PtNi<sub>4</sub> in I4/m was studied in PBEsol, where its formation enthalpy equals -0.1 eV atom⁻¹.
IrAl<sub>2</sub> in Fm-3m was studied in r2SCAN, where its lattice constant a equals 5.851 angstrom, its calculated density equals 8.165 g cm⁻³, its mean distance to the closest neighbouring atom equals 2.533 angstrom and its average nearest-neighbor distance around Ir (CN = 8) equals 2.533 angstrom.
LaBrClI in P-1 (superlattice with 2/2 periodicity) was studied in revTPSS, where its m<sub>e</sub>* equals 3.55 m0.
HgCu<sub>2</sub>SbS<sub>4</sub> in I-42m was studied in PBEsol, where its volume equals 21 A^3/atom.
Within OFR2, PtGe<sub>2</sub> in Fm-3m is found to have an electronic density of states near the Fermi level (within about 0.4 eV) of 0.419 states/eV per atom.
Within r2SCAN, Ca2Ni3CuSiGe in P3m1 (1 + 1 superlattice) is found to have an electronic density of states near the Fermi level (within about 0.4 eV) of 0.476 states/eV per atom.
Ni<sub>6</sub>SnSb in P-6m2 (superlattice with 1/1 periodicity) was studied in r2SCAN, where its calculated density equals 9.796 g cm⁻³, its mean distance to the closest neighbouring atom equals 2.552 angstrom, its lattice constant a equals 5.237 angstrom, its unit-cell edge length c equals 4.230 angstrom, its average nearest-neighbor distance around Sn (CN = 12) equals 2.626 angstrom and its average nearest-neighbor distance around Sb (CN = 12) equals 2.622 angstrom.
Within r2SCAN, ZrTiMo<sub>2</sub>Mg<sub>2</sub>C<sub>2</sub> in P3m1 (superlattice with 2/2 periodicity) is found to have an electronic density of states near the Fermi level (within about 0.4 eV) of 0.653 states/eV per atom.
TiAuGeSi in P4/nmm was studied in LDA, where its electronic density of states near the Fermi level (within about 0.4 eV) equals 0.533 states/eV per atom.
TiCuAu in P6/mmm (superlattice with 1/1 periodicity) was studied in PET-OMat-S (machine-learned potential), where its volume equals 16 A^3/atom.
SrCaTi2O6 in P4/mmm (1 + 1 superlattice) was studied in vdW-DF-cx, where its median of the energy distribution of optical transitions equals 5.467 eV.
La<sub>2</sub>VWN<sub>4</sub> in Pmma (superlattice with 2/2 periodicity) was studied in HSE06, where its volume equals 14 A^3/atom.
Experiment gives InP (F-43m) a Young's modulus of 89 GPa. Experiment gives InP (zincblende, F-43m) a shear modulus of 36.5 GPa (isotropic polycrystal average). Within PBEsol, rock-salt InP is found to have an electronic density of states near the Fermi level (within about 0.4 eV) of 0.483 states/eV per atom, an isotropic shear modulus μ (Hill approximation) of 38.69 GPa, a Hill-averaged Young's modulus of 100.8 GPa, an elastic constant C<sub>11</sub> of 170.8 GPa, an elastic constant C<sub>12</sub> of 41.98 GPa and an elastic constant C<sub>44</sub> of 27.16 GPa.
Mg2YAg in F-43m was studied in PBEsol, where its formation enthalpy equals -0.2 eV atom⁻¹.
Within PBEsol, IrRhCo<sub>8</sub> in P2<sub>1</sub>/m (superlattice with 2/2 periodicity) is found to have a total magnetic moment per atom of 1.3 μB per atom.
Within PET-OMat-S (machine-learned potential), MgZrCo<sub>2</sub>Ni<sub>2</sub> in Imm2 (superlattice with 1/1 periodicity) is found to have a formation enthalpy of -0.3 eV atom⁻¹.
IrRuO<sub>4</sub> in P2<sub>1</sub> (superlattice with 2/2 periodicity) was studied in optB88-vdW, where its electronic density of states near the Fermi level (within about 0.4 eV) equals 0.559 states/eV per atom.
Measurements on AgGaO2 (R-3m) find a = 2.989, c = 18.534 Å (3-layer polytype, powder). delafossite AgGaO<sub>2</sub> in R-3m was studied in HSE06, where its lattice constant a equals 2.997 angstrom, its unit-cell edge length c equals 18.56 angstrom, its calculated density equals 7.230 g cm⁻³, its mean distance to the closest neighbouring atom equals 2.022 angstrom and its average nearest-neighbor distance around Ga (CN = 6) equals 1.997 angstrom.
Within HSE06, Rh<sub>2</sub>PtAl<sub>4</sub> in R-3m is found to have an electronic density of states near the Fermi level (within about 0.4 eV) of 0.219 states/eV per atom.
Within PBEsol, FeNiGe2 in P6/mmm (2 + 2 superlattice) is found to have a total magnetic moment per atom of 0.3 μB per atom.
Within PBEsol+SOC, LiSmTe<sub>2</sub> in R-3m is found to have a total magnetic moment per atom of 1.3 μB per atom.
Within HSE06, MgHgCd<sub>2</sub>Se<sub>4</sub> in I-4 (superlattice with 1/1 periodicity) is found to have a calculated density of 5.590 g cm⁻³, a mean distance to the closest neighbouring atom of 2.610 angstrom, a lattice constant a of 6.108 angstrom, a unit-cell edge length c of 12.19 angstrom, an average nearest-neighbor distance around Mg (CN = 4) of 2.577 angstrom and an average nearest-neighbor distance around Hg (CN = 4) of 2.676 angstrom.
Experiment gives Nb2Se3 (P21/m) a band gap of 0 eV (a metal, no gap). Within TASK, Nb<sub>2</sub>Se<sub>3</sub> in P2<sub>1</sub>/m is found to have a computed electronic band gap of 0.0 eV.
Within PBEsol, LaYFe2C4 in P1 (2 + 2 superlattice) (remark: doubtful) is found to have a volume of 13 A^3/atom.
SrMg2Ge2 in I4/mmm was studied in TASK, where its electronic density of states near the Fermi level (within about 0.4 eV) equals 0.190 states/eV per atom.
Within r2SCAN+D3(BJ), a 2D sheet of NiTe is found to have a formation enthalpy of 0.0 eV atom⁻¹.
Ta<sub>2</sub>Ti<sub>2</sub>WRu<sub>3</sub> in P4/mmm (superlattice with 4/4 periodicity) was studied in r2SCAN, where its formation enthalpy equals -0.5 eV atom⁻¹.
HfPdSi in Pnma was studied in HSE06, where its formation enthalpy equals -1.1 eV atom⁻¹.
Zn2SeS in P3m1 (4 + 4 superlattice) was studied in HSE06@PBE, where its computed electronic band gap equals 2.4 eV.
Zr<sub>3</sub>Ru<sub>2</sub>Ir in P4/mmm was studied in HSE06, where its formation enthalpy equals -0.9 eV atom⁻¹.
Within optB88-vdW, CaYSe<sub>2</sub> in P4/mmm is found to have a computed electronic band gap of 0.0 eV.
Within PBEsol, KRbTiCl<sub>5</sub> in Pmm2 (superlattice with 2/2 periodicity) is found to have a formation enthalpy of -1.9 eV atom⁻¹.